Calculated properties

We ran DFT (PBE) on TaNbRu₅Co (Immm) and found that its ΘD (elastic) is 437.8 K. We ran DFT (PBEsol) on In₂AlP₃ (I4̄m2) and found that its ΘD (elastic) is 342.5 K. When In₂GaPAs₂ (Imm2) is calculated with DFT (PBE), the ΘD (elastic) is 273.7 K. We ran GFN1-xTB (tight binding) on fcc titanium and found that its ΘD (elastic) is 473.5 K. Experiment gives Ti (hcp, P63/mmc) a Debye temperature of 426 K (0 K, calorimetric). We ran DFT (PBE) on Pb₄S₂SeTe (P2/m) and found that its ΘD (elastic) is 200.4 K. We ran DFT (PBE) on wurtzite aluminium phosphide (P6₃mc) and found that its ΘD (elastic) is 535.4 K. In the lab, AlP (F-43m) shows a Debye temperature of 687 K (300 K). We ran r2SCAN meta-GGA on TaMoC₂ (P4/mmm) and found that its ΘD (elastic) is 631.9 K. When Ni (Fm-3m) is calculated with DFT-LDA, the ΘD (elastic) is 530.4 K. In experiments on it, the Debye temperature is 450 K (low-temperature value). We ran DFT (PBE) on MgHgS₂ (R3m) and found that its ΘD (elastic) is 217.4 K. When rock-salt InN (Fm-3m) is calculated with DFT-LDA, the ΘD (elastic) is 509.9 K. As measured, InN (P63mc) has a Debye temperature of 674 K (300 K). We ran PET-OMat-S (machine-learned potential) on Al4NAs3 (Pmm2) and found that its ΘD (elastic) is 428.9 K. When wurtzite indium(III) arsenide is calculated with r2SCAN+rVV10, the ΘD (elastic) is 245.0 K. When InAs (sphalerite, F-43m) is measured, the Debye temperature is 262 K (0 K). We ran r2SCAN meta-GGA on V₂SiC (P4/mmm) and found that its ΘD (elastic) is 646.8 K. When HfZr (R3̄m) is calculated with PET-OMat-S (machine-learned potential), the ΘD (elastic) is 218.6 K. We ran GFN1-xTB (tight binding) on GaAl₂As₃ (I4̄m2) and found that its ΘD (elastic) is 303.3 K. When NbP (I41md) is calculated with DFT (PBEsol) (remark: doubtful: the k-mesh, or the interpolation on it, may be too coarse), the ΘD (elastic) is 472.9 K. We ran DFT (PBEsol) on TaNbN₂ (Pmm2) and found that its ΘD (elastic) is 680.8 K. When ScInN₂ (R3̄m) is calculated with DFT (PBEsol), the ΘD (elastic) is 594.7 K. When Cd2InVO6 (C2/m) is calculated with DFT (PBEsol), the ΘD (elastic) is 449.6 K. When B2 CoTi (Pm-3m) is calculated with r2SCAN meta-GGA, the ΘD (elastic) is 508.9 K. Experimentally, it has a Debye temperature of 400 K (from elastic constants, quoted from Siethoff). When CSi₃ (Cmcm) is calculated with GFN1-xTB (tight binding), the ΘD (elastic) is 692.0 K. When CuAu-ordered Ga₂PAs (P4̄m2) is calculated with DFT-LDA, the ΘD (elastic) is 380.3 K. We ran r2SCAN meta-GGA on HfTaC₂ (P4/mmm) (on the lattice of TiTaC2) and found that its ΘD (elastic) is 646.1 K. We ran r2SCAN meta-GGA on YCu2Er (Fm-3m) and found that its ΘD (elastic) is 266.1 K.